Calculated properties

formula; symmetry; expt.; theory; result
beta-Ge3N4; P63/m; a = 8.038, c = 3.074 Å (β); r²SCAN0; "lattice constant a 7.990 Å; lattice constant c 3.061 Å"
ScAg2; I4/mmm; a = 3.519, c = 8.992 Å (MoSi2 type); vdW-DF-cx; "lattice constant a 3.506 Å; lattice constant c 8.829 Å"
CdI2-type MgI2; -; a = 4.14, c = 6.9 Å (CdI2 type); rev-vdW-DF2; "lattice constant a 4.163 Å; lattice constant c 6.849 Å"
PbHfO3; Pbam; a = 5.84, b = 11.7, c = 8.19 Å (single crystal, 295 K, single-crystal X-ray diffraction, on the paper's own axes); DFT-PBE; "lattice constant a 5.926 Å; lattice constant b 11.818 Å; lattice constant c 8.260 Å"
TmAu2; No. 139; a = 3.648, c = 8.9 Å (MoSi2 type); PBE+D3; "lattice constant a 3.645 Å; lattice constant c 8.905 Å"
tetragonal Mo5Si3; I4/mcm; a = 9.643, c = 4.91 Å (D8m); BLYP; "lattice constant a 9.803 Å; lattice constant c 4.999 Å"
Zn3P2S8; No. 118; a = 7.823, c = 9.053 Å (diffraction); HSEsol; "lattice constant a 7.772 Å; lattice constant c 9.014 Å"
half-Heusler TiNiSn; -; a = 5.941 Å (quoted from Jeitschko); rVV10; lattice constant a 5.977 Å
blue vitriol (CuSO4·5H2O); -; a = 5.968, b = 6.096, c = 10.637 Å (single crystal, 100 K, single-crystal X-ray diffraction, on the paper's own axes); revPBE+D3; "lattice constant a 5.990 Å; lattice constant b 6.022 Å; lattice constant c 10.822 Å; cell angle α 77.84 degrees; cell angle β 82.46 degrees; cell angle γ 73.40 degrees"
AlBr3; No. 14; -; PBE+D3; "lattice constant a 7.466 Å; lattice constant b 6.985 Å; lattice constant c 10.138 Å; cell angle β 96.61 degrees"
BaMnF4; No. 36; a = 4.237, b = 15.17, c = 6.021 Å (296 K, diffraction, on the paper's own axes); DFT-HSE06; "lattice constant a 4.227 Å; lattice constant b 15.313 Å; lattice constant c 6.010 Å"
Cs3Sb2Br9; No. 164; a = 7.93, c = 9.716 Å; BEEF-vdW; "lattice constant a 8.212 Å; lattice constant c 10.078 Å"
MoBr3; No. 59; a = 6.077, b = 11.442, c = 6.605 Å (298 K, diffraction, on the paper's own axes); optB88-vdW; "lattice constant a 6.072 Å; lattice constant b 11.436 Å; lattice constant c 6.612 Å"
YCu2; No. 74; a = 4.308, b = 6.891, c = 7.303 Å (diffraction, on the paper's own axes); LAK; "lattice constant a 4.399 Å; lattice constant b 6.977 Å; lattice constant c 7.300 Å"
B1 MgO; -; a = 4.2 Å (fcc); r²SCAN+D4; lattice constant a 4.194 Å
NaInSe2; No. 166; a = 3.972, c = 20.89 Å (CsCl2I type); optB88-vdW; "lattice constant a 4.031 Å; lattice constant c 20.913 Å"
MnP-type NiSi; Pnma; a = 5.182, b = 3.334, c = 5.619 Å (powder X-ray diffraction, on the paper's own axes); r²SCAN+D3; "lattice constant a 5.080 Å; lattice constant b 3.338 Å; lattice constant c 5.522 Å"
Cs2Ba3(P2O7)2; No. 19; a = 9.017, b = 9.606, c = 18.689 Å (296 K, diffraction, on the paper's own axes); DFT-PBE; "lattice constant a 9.060 Å; lattice constant b 9.873 Å; lattice constant c 18.968 Å"
Sc2Co; No. 140; a = 6.377, c = 5.618 Å (diffraction); DFT (LDA); "lattice constant a 6.119 Å; lattice constant c 5.488 Å"
szomolnokite (FeSO4·H2O); -; a = 7.086, b = 7.55 Å (295 K, synchrotron powder X-ray diffraction, on the paper's own axes); r²SCAN0; "lattice constant a 6.958 Å; lattice constant b 7.634 Å; lattice constant c 7.599 Å; cell angle β 115.97 degrees"
monoclinic Cu2GeS3; -; a = 5.3 Å (on the paper's own axes); DFT-PBE; "lattice constant a 6.492 Å; lattice constant b 11.317 Å; lattice constant c 6.533 Å; cell angle β 109.20 degrees"
MgCr2O4; Fd-3m; a = 8.333 Å (picrochromite, spinel, 299 K, X-ray diffraction); revPBE; lattice constant a 8.449 Å
wurtzite AgI; -; a = 4.58, c = 7.49 Å (wurtzite, 93 K); MS2; "lattice constant a 4.608 Å; lattice constant c 7.517 Å"
full-Heusler Ni2VSn; -; a = 6.04 Å (L2_1); optB88-vdW; lattice constant a 6.045 Å